{"compound": "As₃In₄P", "space_group": "P4̄3m", "method": "PET-MAD-S 1.6 (machine-learned potential)", "Hill shear modulus [GPa]": 25.29, "E_Hill [GPa]": 66.17, "elastic stiffness constant C11 [GPa]": 78.69, "elastic stiffness constant C12 [GPa]": 47.06, "elastic stiffness constant C44 [GPa]": 34.63}
{"compound": "Li₄O₄Sn", "space_group": "I4/m", "method": "PET-OMAD-S (machine-learned potential)", "Hill shear modulus [GPa]": 17.23, "E_Hill [GPa]": 47.34, "elastic stiffness constant C11 [GPa]": 91.76, "elastic stiffness constant C12 [GPa]": 46.39, "elastic stiffness constant C13 [GPa]": 48.86, "elastic stiffness constant C33 [GPa]": 90.17}
{"compound": "AlO₃Y", "space_group": "R32", "method": "SevenNet-0 (machine-learned potential)", "Hill shear modulus [GPa]": 73.52, "E_Hill [GPa]": 192.2, "elastic stiffness constant C11 [GPa]": 291.4, "elastic stiffness constant C12 [GPa]": 134.4, "elastic stiffness constant C13 [GPa]": 111.6, "elastic stiffness constant C33 [GPa]": 219.5}
{"compound": "FeMnPd", "space_group": "Fmm2", "method": "MACE-MPA-0 (machine-learned potential)", "Hill shear modulus [GPa]": 52.45, "E_Hill [GPa]": 135.9, "Γ-point frequency of the computational cell's topmost phonon branch [cm⁻¹]": 199.5, "polycrystalline Poisson's ratio ν (Hill average)": 0.296, "polycrystalline longitudinal elastic wave velocity vl [km/s]": 4.553, "transverse elastic wave velocity in the polycrystal [km/s]": 2.451}
{"compound": "LiO₆TaTe", "space_group": "Imma", "method": "MACE-MPA-0 (machine-learned potential)", "Hill shear modulus [GPa]": 72.69, "E_Hill [GPa]": 177.3, "polycrystalline Poisson's ratio ν (Hill average)": 0.220, "polycrystalline longitudinal elastic wave velocity vl [km/s]": 6.405, "transverse elastic wave velocity in the polycrystal [km/s]": 3.838, "elastic Debye temperature θD [K]": 508.3}
{"compound": "CdMnTe₂", "space_group": "P3m1", "method": "SevenNet-0 (machine-learned potential)", "remark": "not the ground state", "Hill shear modulus [GPa]": 7.75, "E_Hill [GPa]": 21.66, "elastic stiffness constant C11 [GPa]": 44.88, "elastic stiffness constant C12 [GPa]": 31.37, "elastic stiffness constant C13 [GPa]": 27.37, "elastic stiffness constant C33 [GPa]": 54.64}
{"compound": "9R Li", "space_group": "R3̄m", "method": "MEAM (force field)", "Hill shear modulus [GPa]": 5.41, "E_Hill [GPa]": 14.32, "elastic stiffness constant C11 [GPa]": 21.15, "elastic stiffness constant C12 [GPa]": 11.51, "elastic stiffness constant C13 [GPa]": 6.39, "elastic stiffness constant C33 [GPa]": 30.96, "experimental value": "Li (bcc, Im-3m): Young's modulus = 11.7 GPa; Li (β (bcc, A2), Im-3m): shear modulus = 4.2 GPa"}
{"compound": "Al₄CoNi", "space_group": "R3̄m", "method": "PET-OMat-S (machine-learned potential)", "Hill shear modulus [GPa]": 42.27, "E_Hill [GPa]": 112.5, "elastic stiffness constant C11 [GPa]": 167.0, "elastic stiffness constant C12 [GPa]": 83.12, "elastic stiffness constant C13 [GPa]": 82.02, "elastic stiffness constant C33 [GPa]": 167.0}
{"compound": "Ir", "method": "CHGNet 0.3.0 (machine-learned potential)", "Hill shear modulus [GPa]": 76.33, "E_Hill [GPa]": 213.5, "elastic stiffness constant C11 [GPa]": 432.4, "elastic stiffness constant C12 [GPa]": 309.7, "elastic stiffness constant C44 [GPa]": 88.32, "polycrystalline Poisson's ratio ν (Hill average)": 0.399, "experimental value": "shear modulus = 214 GPa, Young's modulus = 538 GPa (fcc), C11 = 580 GPa (single crystal, 300 K), C12 = 242 GPa (single crystal, 300 K), C44 = 256 GPa (single crystal, 300 K), Poisson's ratio = 0.26"}
{"compound": "BaHfMn₂O₆", "space_group": "R3", "method": "PET-OMat-S (machine-learned potential)", "Hill shear modulus [GPa]": 53.92, "E_Hill [GPa]": 139.1, "elastic stiffness constant C11 [GPa]": 237.2, "elastic stiffness constant C12 [GPa]": 89.89, "elastic stiffness constant C13 [GPa]": 63.73, "elastic stiffness constant C33 [GPa]": 132.7}
{"compound": "BaAuInAs2", "space_group": "P3m1", "method": "MACE-MPA-0 (machine-learned potential)", "Hill shear modulus [GPa]": 18.45, "E_Hill [GPa]": 48.23, "elastic stiffness constant C11 [GPa]": 84.93, "elastic stiffness constant C12 [GPa]": 34.02, "elastic stiffness constant C13 [GPa]": 25.80, "elastic stiffness constant C33 [GPa]": 50.34}
{"compound": "Ge₂Si", "space_group": "C2/m", "method": "r2SCAN meta-GGA", "Hill shear modulus [GPa]": 60.07, "E_Hill [GPa]": 144.8, "polycrystalline Poisson's ratio ν (Hill average)": 0.206, "Vickers hardness (empirical model) [GPa]": 9.070, "polycrystalline longitudinal elastic wave velocity vl [km/s]": 6.080}
{"compound": "As₃Ga₂Tl", "space_group": "I4̄m2", "method": "PET-OMat-S (machine-learned potential)", "Hill shear modulus [GPa]": 27.75, "E_Hill [GPa]": 70.96, "elastic stiffness constant C11 [GPa]": 94.69, "elastic stiffness constant C12 [GPa]": 23.98, "elastic stiffness constant C13 [GPa]": 41.17, "elastic stiffness constant C33 [GPa]": 78.54}
{"compound": "As₂BiGa₃", "space_group": "I4̄m2", "system": "on the lattice of Ga3P2Bi", "method": "PET-OMAD-S (machine-learned potential)", "Hill shear modulus [GPa]": 28.09, "E_Hill [GPa]": 75.35, "elastic stiffness constant C11 [GPa]": 123.5, "elastic stiffness constant C12 [GPa]": 47.40, "elastic stiffness constant C13 [GPa]": 65.43, "elastic stiffness constant C33 [GPa]": 109.5}
{"compound": "Ca₂PbSn₅", "space_group": "Pmmm", "method": "PET-MAD-S 1.6 (machine-learned potential)", "Hill shear modulus [GPa]": 14.94, "E_Hill [GPa]": 40.27, "polycrystalline Poisson's ratio ν (Hill average)": 0.348, "polycrystalline longitudinal elastic wave velocity vl [km/s]": 3.083, "transverse elastic wave velocity in the polycrystal [km/s]": 1.489, "elastic Debye temperature θD [K]": 165.8}
{"compound": "MgGeN2", "space_group": "R-3m", "system": "on the lattice of MgSnN2", "method": "DFT (PBEsol)", "Hill shear modulus [GPa]": 60.59, "E_Hill [GPa]": 146.3, "elastic stiffness constant C11 [GPa]": 203.5, "elastic stiffness constant C12 [GPa]": 59.59, "elastic stiffness constant C13 [GPa]": -9.75}
{"compound": "Ga4PAs3", "space_group": "Amm2", "method": "SevenNet-0 (machine-learned potential)", "Hill shear modulus [GPa]": 28.54, "E_Hill [GPa]": 74.49, "polycrystalline Poisson's ratio ν (Hill average)": 0.305, "Vickers hardness (empirical model) [GPa]": 4.309, "polycrystalline longitudinal elastic wave velocity vl [km/s]": 4.587, "transverse elastic wave velocity in the polycrystal [km/s]": 2.429}
{"compound": "MnCoPdPt", "space_group": "Pmm2", "method": "MACE-MPA-0 (machine-learned potential)", "remark": "not the ground state", "Hill shear modulus [GPa]": 78.29, "E_Hill [GPa]": 204.9, "polycrystalline Poisson's ratio ν (Hill average)": 0.308, "polycrystalline longitudinal elastic wave velocity vl [km/s]": 4.822, "transverse elastic wave velocity in the polycrystal [km/s]": 2.538, "elastic Debye temperature θD [K]": 349.0}